formula	symmetry	measured	functional	result
TiCo2Si	Fm-3m, no. 225	a = 5.743 Å	PBEsol	cell length a 5.683 Å
CsCl-type PdSc	-	a = 3.282 Å (CsCl type)	SCAN	cell length a 3.276 Å
Cu3Bi6S10I	Pnma, no. 62	a = 17.476, b = 4.008, c = 27.391 Å (296 K, diffraction, on the paper's own axes)	PBE+D3	cell length a 17.290 Å; b 3.969 Å; unit-cell parameter c 27.077 Å
lithium thioindate	Pna2_1, no. 33	a = 6.887, b = 8.05, c = 6.474 Å (diffraction, on the paper's own axes)	vdW-DF-cx	cell length a 6.916 Å; b 8.070 Å; unit-cell parameter c 6.516 Å
ZnErCsSe3	Cmcm, no. 63	a = 4.117, b = 15.816, c = 10.857 Å (153 K, diffraction, on the paper's own axes)	vdW-DF2	cell length a 4.276 Å; b 16.301 Å; unit-cell parameter c 11.199 Å
LaTe3	Cmcm	a = 4.404, c = 4.421 Å (single crystal, synchrotron X-ray diffraction, on the paper's own axes)	PBE+D3	cell length a 4.370 Å; b 26.034 Å; unit-cell parameter c 4.381 Å
alpha-Cr2Zr	-	a = 7.207 Å (C15 Cu2Mg type, high-temperature phase)	rev-vdW-DF2	cell length a 7.091 Å
half-Heusler TiCoSb	F-43m	a = 5.882 Å (half-Heusler, MgAgAs type, ceramic, 300 K, X-ray powder diffraction with Ge standard)	vdW-DF2	cell length a 6.034 Å
cubic boron nitride	-	a = 3.616 Å (c-BN, 298 K, X-ray structural analysis)	PBEsol	cell length a 3.606 Å
osmium sesquisilicide	Pbcn, no. 60	a = 11.094, b = 8.927, c = 5.551 Å (diffraction, on the paper's own axes)	r2SCAN	cell length a 11.193 Å; b 8.964 Å; unit-cell parameter c 5.594 Å
YAu2	I4/mmm	a = 3.691, c = 8.959 Å (MoSi2 type)	B3LYP	cell length a 3.804 Å; unit-cell parameter c 9.129 Å
phenakite (beryllium silicate)	-	a = 12.45, c = 8.23 Å (phenakite)	PBE0	cell length a 12.456 Å; unit-cell parameter c 8.234 Å
V4KO10	Cmcm, no. 63	a = 3.678, b = 11.612, c = 18.633 Å (diffraction, on the paper's own axes)	vdW-DF-cx	cell length a 3.669 Å; b 11.372 Å; unit-cell parameter c 18.886 Å
body-centered cubic sodium	-	a = 4.282 Å (bcc, 293 K)	r²SCAN+rVV10	cell length a 4.209 Å
pyrochlore Y2Ti2O7	Fd-3m	a = 10.09 Å (pyrochlore, X-ray diffraction)	HSE06	cell length a 10.065 Å
HgTe	F-43m	a = 6.46 Å (coloradoite, cubic)	rVV10	cell length a 6.675 Å